r2SCAN+rVV10 gives Ba10N5BrCl4 (R-3m) a density of 5.01 g/cm³, a formation energy ΔE$_{cp}$ relative to the most competing phases of 0 meV atom⁻¹ and a crystal binding energy relative to isolated atoms of 4.28 eV atom⁻¹.

r2SCAN predicts that Al$_{5}$Fe$_{7}$Y (Imm2, no. 44) has a density of 5.58 g/cm³, a formation energy ΔE$_{cp}$ relative to the most competing phases of 44 meV atom⁻¹, a crystal binding energy relative to isolated atoms of 4.46 eV atom⁻¹ and a total density of states (TDOS) at E$_{F}$ of 0.49 per eV per atom.

r2SCAN gives IrFe$_{2}$Si (F$\bar{4}$3m, no. 216) a formation enthalpy of -0.37 eV atom⁻¹.

r2SCAN+rVV10 gives Cs2NiFeO4 (Cmc21) a volume per atom of 18.6 Å³/atom.

r2SCAN+rVV10 predicts that Sn$_{2}$Bi$_{2}$TeCl$_{5}$ (R$\bar{3}$m, no. 166) has a net magnetization of 0.00 μ_B/atom.

PBE gives IrYGe (P6$_{3}$/mmc, no. 194) a formation enthalpy of -0.84 eV atom⁻¹.

r2SCANh gives InBa$_{2}$KO$_{4}$ (I$\bar{4}$2m, no. 121) a calculated E$_{gap}$ of 4.07 eV.

r2SCAN predicts that CrLi$_{2}$H$_{4}$ (Imma, no. 74) has a volume per atom of 8.8 Å³/atom.

r2SCAN+rVV10 predicts that PuOI (P4/nmm) has a formation enthalpy of -2.71 eV atom⁻¹.

r2SCAN predicts that EuRhH3 (Pm-3m) has a net magnetization of 1.40 μ_B/atom.

HSE06 gives Be$_{2}$SO$_{4}$F$_{2}$ (C2, no. 5) a calculated E$_{gap}$ of 9.17 eV.

r2SCAN gives Bi$_{3}$Zr$_{5}$ (P6$_{3}$/mcm, no. 193) a largest site-resolved magnetic moment of 0.24 Bohr magnetons, a saturation magnetisation μ_0M_s of 0.08 T, a magnitude of the spin polarisation of the Fermi-level density of states of 16 % and a min(E$_{non}$-FM) − E$_{FM}$ of 14 meV per magnetic atom.

r2SCAN predicts that Os$_{3}$YNdSi$_{3}$ (P4/nmm, no. 129) (plane: (0 0 1), along: 1 0 0) has a peak shear stress of the perfect crystal on (001) along the a axis of 4.6 GPa and a critical shear strain γ$_{c}$ at peak stress of 10 %.

r2SCAN+rVV10 predicts that lithium metavanadate (LiVO$_{3}$) (C2/m, no. 12) has a formation enthalpy of -2.53 eV atom⁻¹.

r2SCAN gives Hg$_{5}$Te$_{3}$ (P3m1, no. 156) a volume per atom of 34.5 Å³/atom.

r2SCAN+rVV10 gives LiRbGe$_{2}$S$_{5}$ (P222$_{1}$, no. 17) a formation enthalpy of -0.83 eV atom⁻¹.

r2SCAN+U predicts that Cr$_{2}$NaF$_{6}$ (Cccm, no. 66) has a formation enthalpy of -2.83 eV atom⁻¹.

PBEsol gives Zr$_{3}$Hf$_{3}$N (R$\bar{3}$, no. 148) a volume per atom of 19.5 Å³/atom.

r2SCAN predicts that Ba3CoO4 (R-3c) has a largest site-resolved magnetic moment of 2.22 Bohr magnetons, a saturation magnetisation μ_0M_s of 0.23 T and a min(E$_{non}$-FM) − E$_{FM}$ of 1 meV per magnetic atom.

Experiment gives BaIBr (Pnma) an optical gap of 5.3 eV (78 K). G0W0 from r2SCAN gives BaIBr (Pnma) (start: r²SCAN) a minimum direct G0W0 band gap (r2SCAN starting point) of 5.65 eV and an E$_{g}$,dir − E$_{g}$ (G0W0 on r2SCAN) of 0.00 eV.

r2SCAN+U predicts that SrCrSi2O6 (P4/m) has a volume per atom of 14.1 Å³/atom.

r2SCAN+rVV10, fully quasi-harmonic predicts that La4Gd2Pb2C (I4/mmm) has a mean linear thermal expansion coefficient at 300 K within the full quasi-harmonic approximation (r2SCAN) of 12.4 ×10⁻⁶ K⁻¹.

r2SCAN gives RhTaP (Pnma, no. 62) a net magnetization of 0.00 μ_B/atom.

PBE predicts that beta-digallium triselenide has a net magnetization of 0.00 μ_B/atom.